Lattice constant a: calculated and measured

FeSn (P6/mmm)
- calculated, GGA-PBEsol: 5.209 Å
- experiment: 5.3 Å (β, CoSn type (B35))
- experiment: 5.303 Å (CoSn type (B35))
- experiment: 5.292 Å (hexagonal)
- experiment: 5.296 Å (powder X-ray diffraction)

bcc Ca
- calculated, r²SCAN: 4.43 Å
- calculated, GGA-PBEsol: 4.323 Å
- calculated, GGA-PBE: 4.385 Å
- experiment: 4.48 Å (γ, bcc)

Rb2GeF6 (P63mc)
- calculated, HSE: 6.026 Å
- calculated, r²SCAN: 5.929 Å
- experiment: 5.94 Å (Debye-Scherrer X-ray powder diffraction)

Hf3AlC2 MAX phase
- calculated, r²SCAN: 3.277 Å
- experiment: 3.28 Å

A15 V3Pt (Pm-3n)
- calculated, GGA-PBEsol: 4.754 Å
- calculated, GGA-PBE: 4.811 Å
- calculated, r²SCAN: 4.783 Å
- experiment: 4.808 Å (cubic)
- experiment: 4.814 Å (A15)
- experiment: 4.817 Å (A15)

K2PtCl6-type Rb2MoCl6
- calculated, GGA-PBE: 10.27 Å
- calculated, GGA-PBEsol: 9.876 Å
- experiment: 9.99 Å (K2PtCl6 type, X-ray powder diffraction)

La3In4Ge (I4/mcm)
- calculated, GGA-PBEsol: 8.54 Å
- calculated, r²SCAN: 8.676 Å
- experiment: 8.517 Å (single crystal, single-crystal X-ray diffraction)

Na3AsSe3 (P213)
- calculated, GGA-PBE: 8.997 Å
- calculated, GGA-PBEsol: 8.807 Å
- experiment: 8.925 Å (single crystal, single-crystal X-ray diffraction)